[PBE+D3(BJ)] Na3LiF4 (Pm-3m) (remark: doubtful: it includes the strain energy of another functional's geometry): mixing enthalpy with respect to Fm-3m LiF and Fm-3m NaF = 51.39 meV/atom
[PW91] tetragonal barium titanate (No. 99), neutral Ti_Ba center, cell size N_atoms = 40 (remark: doubtful: the moment doesn't fit the electron count, so bands are partly filled on this k-mesh): net spin magnetisation per cell = 1.093 Bohr magnetons, maximum spin magnetic moment on a single atom = 0.862 Bohr magnetons
[HSE06@PBE] zinc-blende CdSe (F-43m), (110) surface, 8.8 Å film: calculated minimum direct band gap = 2.062 eV; vs measured: bulk CdSe (sphalerite, F-43m): band gap = 1.7 eV (300 K, direct)
[vdW-DF-cx] YCI (No. 12), atomically thin sheet, 1-layer-thick film (remark: doubtful: it includes the strain energy of another functional's geometry): E_f = -1.08 eV/atom
[LDA] bismuth oxyiodide (BiOI) (No. 62): effective mass of electrons = 0.45 m0
[r2SCAN] GeSiO4 (C2): E_f = -2.41 eV/atom
[PBE+D3(BJ)] zinc oxide (ZnO), (10-10) face, 11.2 Å thick: E_vac − E_VBM = 5.84 eV; vs measured: ionisation energy = 7.82 eV ((10-10) face)
[LDA] MgSiO3 (C2/m), (001) surface, 22.2 Å film: EA = 3.97 eV
[PBE] Cu2SrO3 (No. 59), (100) face, 8.0 Å thick: mean nearest-neighbour (NN) spacing = 1.990 Å, film thickness measured between the outermost atomic centers = 6.229 Å, minimum nearest-neighbour distance = 1.869 Å
[rVV10] ordered W0.5Mo0.5Te2 (No. 187), neutral V_Te center (next to 3 W), 24-atom host supercell, chemical potentials taken from the elemental phases: defect formation energy = 2.65 eV
[r2SCAN+D3(BJ)] ordered MoS0.5Se1.5 (No. 31): average volume per atom = 19.8 A^3/atom
[AM05] Cu2NI (I-4m2): average DOS within approximately ±0.2 eV of the Fermi level = 0.669 states/eV per atom, average vF = 3.501 10⁵ m/s
[PET-OMat-S (machine-learned potential)] CaZn2Sb2 (P-3m1), (11-20) surface, 6.6 Å film: specific surface energy = 0.43 J/m²
[LDA] SnCaF2I2 (No. 99), atomically thin sheet, 1-layer-thick film: cleaving energy = 0.17 J/m²
[PBEsol] C (Fd-3m): average volume per atom = 5.6 A^3/atom; vs measured: volume = 5.67 Å³/atom (313 K, diffraction)
[r2SCAN] ordered Ga0.5Al0.5Sb (No. 160) (remark: doubtful: it includes the strain energy of another functional's geometry): E_f = -0.24 eV/atom
[PW91] Zr2NC (No. 166), (11-20) face, 8.2 Å thick: specific surface energy = 3.02 J/m²
[PBEsol] tetragonal zircon BiVO4 (I41/amd): calculated band gap = 2.60 eV
[r2SCAN] CrB-type calcium monosilicide (No. 63), (001) face, 3.9 Å thick: average DOS within approximately ±0.2 eV of the Fermi level = 1.143 states/eV per atom
[LDA] rocksalt barium oxide, (001) face, 11.0 Å thick (remark: doubtful: it includes the strain energy of another functional's geometry): specific surface energy = 0.45 J/m²
[r2SCAN] Li5In4 (P-3m1), (11-20) surface, 7.1 Å film (remark: doubtful: it includes the strain energy of another functional's geometry): specific surface energy = 0.67 J/m²
[PBE0@PBE] PtCs2C2 (No. 164), (11-20) face, 5.8 Å thick: calculated band gap = 1.84 eV
[MACE-MPA-0 (machine-learned potential)] vacancy-ordered double perovskite cesium hexachloromolybdate(IV) (No. 225), (111) face, 18.4 Å thick: specific surface energy = 0.05 J/m²
[LDA] WGeSi (No. 107), (110) face, 9.2 Å thick (remark: doubtful: it includes the strain energy of another functional's geometry): specific surface energy = 2.31 J/m²